{"formula": "Ta3Si", "sg": "#82", "expt.": "Ta3Si (PTi3 type, P42/n): density = 14.11 g/cm³", "xc": "r2SCAN", "a [Å]": 10.26, "length of lattice vector c [Å]": 5.116, "density [g/cm3]": 14.10, "mean nearest-neighbour distance [Å]": 2.583}
{"formula": "In2TiCl6", "sg": "P-3m1", "xc": "r2SCAN+rVV10", "a [Å]": 6.816, "length of lattice vector c [Å]": 5.643, "density [g/cm3]": 3.585, "mean nearest-neighbour distance [Å]": 2.534}
{"formula": "ordered Mg0.5Hg0.5S", "sg": "#8", "case": "(001)-plane biaxial strain: +2%", "xc": "HSE06", "a [Å]": 13.87, "b [Å]": 4.197, "length of lattice vector c [Å]": 6.907, "density [g/cm3]": 4.881, "mean nearest-neighbour distance [Å]": 2.490, "d_min(Hg–first shell) [Å]": 2.572}
{"formula": "V7NbB8", "sg": "#5", "case": "(001)-plane biaxial strain: +2%", "xc": "r2SCAN", "a [Å]": 4.361, "b [Å]": 16.61, "length of lattice vector c [Å]": 4.250, "density [g/cm3]": 5.782, "mean nearest-neighbour distance [Å]": 2.031, "d_min(Nb–first shell) [Å]": 2.280}
{"formula": "AlRbSe2O8", "sg": "#164", "case": "pressure: 16 GPa", "xc": "r2SCAN", "a [Å]": 5.102, "length of lattice vector c [Å]": 6.565, "density [g/cm3]": 4.469, "mean nearest-neighbour distance [Å]": 1.714, "d_min(O–first shell) [Å]": 1.613, "longest O–X distance (X = first-shell neighbor) [Å]": 1.616}
{"formula": "Al5CuMn4", "sg": "#123", "xc": "PBEsol", "a [Å]": 2.754, "length of lattice vector c [Å]": 16.79, "density [g/cm3]": 5.452, "mean nearest-neighbour distance [Å]": 2.563}
{"formula": "Cd2Mg6S5Te3", "sg": "P3m1", "case": "-1% biaxial strain in the (0001) plane", "xc": "HSE06", "a [Å]": 4.195, "length of lattice vector c [Å]": 28.04, "density [g/cm3]": 3.550, "mean nearest-neighbour distance [Å]": 2.542, "d_min(Mg–first shell) [Å]": 2.437, "longest Mg–X distance (X = first-shell neighbor) [Å]": 2.792}
{"formula": "PtCuSr3O6", "sg": "#15", "expt.": "a = 9.31, b = 9.72, c = 6.68 Å (on the paper's own axes)", "xc": "PBEsol", "a [Å]": 9.322, "b [Å]": 9.651, "length of lattice vector c [Å]": 6.645, "density [g/cm3]": 6.862, "mean nearest-neighbour distance [Å]": 2.122, "lattice angle β of the conventional cell [°]": 91.08}